At the DSH+SOC level, YAgOS (R-3m) (on the lattice of YAgOSe) shows a computed smallest direct gap of 2.383 eV.

At the DFT-PBEsol level, Ge1 Ir1 W1 (F-43m) shows a lowest zone-center optical phonon frequency (negative if imaginary) of 179.5 cm-1, an electron-phonon coupling parameter of 0.677 and an electronic mean free path ℓ at 300 K of 3.165 nm.

According to PET-OMAD-S (machine-learned potential), Co1 Ir1 Nb1 (P6_3/mmc) (at 12 GPa) (remark: without LO-TO splitting) has a highest phonon wavenumber at q = 0 (without LO–TO splitting) of 276 cm-1.

According to MACE-MPA-0 (machine-learned potential), Cd4 S1 Se2 Te1 (Pmm2) has a lowest zone-center optical phonon frequency (negative if imaginary) of 33.12 cm-1.

At the WC level, Al2 Au2 S3 Se1 (Cm) (remark: doubtful) shows a hole effective mass (harmonic mean over directions) of 0.605 m₀.

At the WC level, Ga1 Rh2 Ti1 (I4/mmm) shows a near-Fermi-level density of states (DOS, window half-width ≈ 0.2 eV) of 0.315 states/eV per atom and a mean Fermi speed of 5.583 10⁵ m/s.

According to DFT-PBEsol, CuAu-ordered CuGaSe2 (remark: without LO-TO splitting) has a highest phonon wavenumber at q = 0 (without LO–TO splitting) of 257 cm-1. When CuGaSe2 (I-42d) is measured, the highest zone-centre phonon is 257 cm⁻¹ (polarised infrared reflectivity).

According to MS2, cubic GaAs (+2.4% uniaxial strain along [111]) has an E_strained − E_unstrained of 5.500 meV per atom and a longitudinal stress in uniaxial tension (+) or compression (−) of 3.177 GPa.

At the r2SCAN+D3(BJ)+SOC level, Mo1 Sb1 Si1 (I4mm) shows a V/N of 16.7 Å^3/atom.

According to DFT-PBEsol, Al3 Ga1 O8 Si1 (Cm) has a V/N of 9.9 Å^3/atom.

According to SCAN, Ir7 Zn1 (Fm-3m) has a ΔH_f of -0.03 eV/atom.

At the DFT-r2SCAN level, Ag2 Fe1 S4 Si1 (Fmm2) shows a total magnetic moment per atom of 0.00 μB per atom.

According to SevenNet-l3i5 (machine-learned potential), RbCsZn2As2 (P-3m1) (remark: without LO-TO splitting) has a highest phonon wavenumber at q = 0 (without LO–TO splitting) of 202 cm-1.

At the DFT-r2SCAN level, GeSn (Pmna) (on the lattice of SiSn) shows an average distance from each atom to its closest neighbor of 2.509 Å and an average Ge-site bond length (4 nearest neighbors) of 2.490 Å.

At the optB88-vdW level, C2 Cu1 K1 (P4_2/mmc) shows a V/N of 22.7 Å^3/atom. As measured, C2 Cu1 K1 (P42/mmc) has a volume of 22.92 Å³/atom (diffraction).

At the DFT (LDA) level, Mg5 S1 Se4 (I4/mmm) (+0.75% biaxial strain in the (001) plane) shows a computed smallest direct gap of 1.875 eV.

According to DFT (LDA), Ga4 Ir3 Pt1 (P4/mmm) has a computed E_g of 0.00 eV.

According to MS-B86bl, Au2 Ba1 Sr1 (P4/mmm) has a ΔH_f of -0.67 eV/atom.

According to DFT-HSE06, Ba2SrInC (P4/mmm) has a computed E_g of 0.00 eV.

At the DFT-PBEsol level, Pb2 S3 Sr1 (P-3m1) (remark: doubtful) shows a direction-averaged optical dielectric constant of 9.428 and a direction-averaged n(0) of 3.071.

According to DFT-PBEsol, Ac1 Br2 I1 (Cmcm) has a static ε_r of 10.4.

According to vdW-DF-C09, Nb1 P1 Si1 (P4/nmm) has a computed E_g of 0.00 eV.

According to PET-OMat-S (machine-learned potential), Cd6 S1 Te5 (I222) has a Hill shear modulus of 16.18 GPa, an E_VRH of 42.98 GPa, a Γ-point frequency of the computational cell's topmost phonon branch of 233.2 cm-1, an energy relative to the composition-weighted average of CdTe and CdS in their P3121 forms of 12.62 meV per atom, a Poisson's ratio (Voigt–Reuss–Hill average) of 0.328 and an aggregate compressional wave velocity V_P of 3.229 km/s.

At the PET-OMAD-S (machine-learned potential) level, Hf3Ga (Pm-3n) shows a B_0 of 106 GPa.